Simulation summary

1. GaAg3 (space group Pm-3m, #221), +1.6% biaxial strain in the (111) plane: GGA-PBEsol V/N 16.7 Å^3/atom
2. In4NPAs2 (space group R3m, #160), -2% uniaxial strain along [1-100]: r2SCAN meta-GGA V/N 24.2 Å^3/atom
3. NbLuO4 (space group F-43m, #216): PBEsol+D3(BJ)-ATM V/N 30.4 Å^3/atom
4. SrTe2 (space group C2/c, #15): PBEsol+D3 V/N 33.5 Å^3/atom
5. PbB2Se4 (space group I422): PET-OMAD-S (machine-learned potential) V/N 21.5 Å^3/atom
6. CdAgZr2 (space group P4/mmm, #123): r2SCAN meta-GGA V/N 20.5 Å^3/atom
7. BiAcNa2Se4 (space group P2/m, #10): MACE-MPA-0 (machine-learned potential) V/N 29.3 Å^3/atom
8. Sc6Mg2O (space group Fm-3m, #225): mBEEF V/N 21.2 Å^3/atom
9. Sb3PS2Se4 (space group Cm, #8): DFT-LDA V/N 23.9 Å^3/atom
10. RbIO3 (space group Pmn21, #31): DFT-LDA V/N 16.8 Å^3/atom; vs experimental value: RbIO3 (Pm-3m): volume = 18.47 Å³/atom (diffraction)
11. CdZn3RhSc (space group R3m, #160): mBEEF V/N 15.7 Å^3/atom
12. Ca3BeN2O (space group P4/mmm): GGA-PBEsol V/N 14.0 Å^3/atom
13. H2AlBr5 (space group P1, #1): rVV10 V/N 26.6 Å^3/atom
14. Mo2Ru4AgAl (space group R-3m), -2.4% uniaxial strain along [0001]: r2SCAN meta-GGA V/N 14.3 Å^3/atom
15. AlAg4 (space group C2/m, #12): PET-MAD-S 1.6 (machine-learned potential) V/N 16.9 Å^3/atom
16. AlFe4VSi2 (space group R-3m, #166), -2.25% biaxial strain in the (10-10) plane: r2SCAN+rVV10 V/N 10.3 Å^3/atom
17. Cu2V (space group Immm, #71): GGA-PBEsol V/N 11.8 Å^3/atom
18. PbSi4C (space group Imm2, #44), -3.6% uniaxial strain along [010]: mBEEF V/N 18.6 Å^3/atom
19. half-Heusler ZnLiAs (space group F-43m, #216), at 4.5 GPa: DFT-LDA V/N 15.4 Å^3/atom
20. In2O3 (space group C2/m, #12): r2SCAN meta-GGA V/N 13.2 Å^3/atom; vs experimental value: In2O3 (R-3c): volume = 12.61 Å³/atom (diffraction)
21. 3R-TaS2: optB88-vdW V/N 19.8 Å^3/atom; vs experimental value: TaS2 (Fmm2): volume = 35.06 Å³/atom (diffraction)
22. Ga3B2As5 (space group Imm2, #44): BEEF-vdW V/N 19.6 Å^3/atom
23. Mo2VHf2 (space group R-3m, #166), +2.4% uniaxial strain along [11-20]: GGA-PBEsol V/N 17.0 Å^3/atom
24. HfNbPtSe6 (space group P3m1): rVV10 V/N 23.8 Å^3/atom
25. PtTa5 (space group C2/m, #12), +1.5% biaxial strain in the (100) plane: GGA-PBEsol V/N 17.4 Å^3/atom
26. Ba3OSe2 (space group P-3m1, #164): GGA-PBEsol V/N 29.7 Å^3/atom
27. WDyO4 (space group Cmmm, #65): r2SCAN meta-GGA V/N 13.1 Å^3/atom
28. ZnPdY2O6 (space group R-3, #148): HSE06 hybrid DFT V/N 11.7 Å^3/atom
29. Pt3LaB (space group Pm-3m, #221): GGA-PBEsol V/N 16.7 Å^3/atom
30. Mg2STe (space group R3m, #160): r2SCAN meta-GGA V/N 27.9 Å^3/atom
31. Cu7Co (space group Fmmm, #69): HSE06 hybrid DFT V/N 12.1 Å^3/atom
32. Ir5Ta3 (space group Amm2, #38): OFR2 V/N 15.3 Å^3/atom